Calculated properties

## monoclinic Ca2CdI6 (space group C2/m, no. 12)
DFT (LDA) results
volume: 36.4 A^3/atom

## monoclinic ordered Ta0.75Nb0.25Ga (space group Cm, no. 8)
DFT-PBEsol results
formation energy per atom: -0.28 eV/atom

## orthorhombic RbNa2F3 (space group Immm, no. 71)
DFT-PBEsol results
direction-averaged optical dielectric constant: 1.995
n_avg (long-wavelength limit, mean over directions): 1.413

## 1T-vanadium(IV) selenide, uniaxially strained by -2% along [0001]
PBEsol+DMFT results
largest screened d-shell local moment in the paramagnetic phase: 0.633 μB
largest instantaneous d-shell moment m_inst: 1.932 μB
ratio of the quasiparticle effective mass to the band mass: 1.602

## Hf3NbCN3 (space group Pmmm)
DFT-PBEsol results
bulk modulus K: 285 GPa

## B-diniobium pentoxide
DFT-PBEsol results
volume: 12.0 A^3/atom
expt.: volume = 11.91 Å³/atom (diffraction)

## hexagonal hafnium(II) oxide (space group P-62m, no. 189)
optB88-vdW results
volume: 12.5 A^3/atom

## rhombohedral TiV2TaC4 (space group R3m, no. 160)
DFT-HSE06 results
N(E) within ~0.2 eV of EF: 0.309 states/eV per atom

## GaAl3AsSb3 (space group P3m1), +1.2% uniaxial strain along [0001]
PET-OMAD-S (machine-learned potential) results
remark: without LO-TO splitting
top zone-centre optical mode: 337 cm^-1

## SnGeSTe (space group Pm), -1% biaxial strain in the (100) plane
DFT-PBEsol results
lowest zone-centre optic mode frequency (negative when imaginary): 50.97 cm^-1

## orthorhombic ordered Ba0.25Sr0.5Ca0.25Se (space group Cmmm, no. 65)
DFT-PBEsol results
volume: 29.8 A^3/atom

## tetragonal ordered ZnS0.25Se0.5Te0.25 (space group I-42m, no. 121)
DFT-HSE06 results
calculated Eg^dir: 2.338 eV
harmonic mean of the directional hole effective masses: 0.358 m_e